Calculated properties

Crystal; Space group; Case; Functional; Remark; Bulk modulus [GPa]; experiment
VCu8; I4/mmm; -; PBEsol; not the ground state; 161; -
Ni2CuIn4; R-3m; -; r2SCAN; -; 87; -
Au4Ni; I4/mmm; -; PET-OMat-S (machine-learned potential); -; 144; -
K4HClBr2; P2/m; -; r2SCAN; -; 16; -
Al3SbO7; R3m; with the lattice vectors of Al3PO7; MACE-MPA-0 (machine-learned potential); -; 169; -
Rb2PbCl4; C2/m; -; PET-OMat-S (machine-learned potential); doubtful: it relaxed to a cell whose proportions differ from the given one's by over 8%; 13; -
AgPd2Zn; Fm-3m; starting from the Fm-3m structure; LDA; -; 180; -
NbMnIrAl; F-43m; -; r2SCAN; -; 242; -
K2HgGeSe4; I-42m; -; r2SCAN; -; 24; -
COSe; R3m; with the lattice vectors of COS; r²SCAN+D3(BJ); -; 13; -
Pb2Sn2STe3; P4/mmm; -; PET-OMAD-S (machine-learned potential); -; 44; -
Sr2BiI; Imma; -; PBEsol; -; 26; -
Nb6Mo5Ni; Immm; -; PBEsol; -; 225; -
MnGe2; I4/mmm; -; PBEsol; -; 150; -
YCuS2; P3m1; -; PBEsol; -; 86; -
Sr2Cu2Cr2TeS5; Pm; with the lattice vectors of Ba2Cu2Cr2TeS5; PBEsol; -; 46; -
Ni6ZnIn; P-6m2; -; PET-OMat-S (machine-learned potential); -; 163; -
PbSn4O9; C2; -; HSE06; doubtful: the cell is unstable against strain in DFT; 87; -
ScInPo2; P-3m1; -; PBEsol; -; 36; -
TaNbNi; P4/nmm; -; PBEsol; -; 209; -
MgZrPd; P-62m; -; HSE06; -; 108; -
Mo2Ga2C; P6_3/mmc; -; SevenNet-l3i5 (machine-learned potential); -; 148; bulk modulus = 139 GPa (synchrotron X-ray diffraction in a diamond anvil cell)
VAu5As; P4/mmm; -; LDA; not the ground state; 145; -
PuMg2; Fd-3m; -; r2SCAN; doubtful; 36; -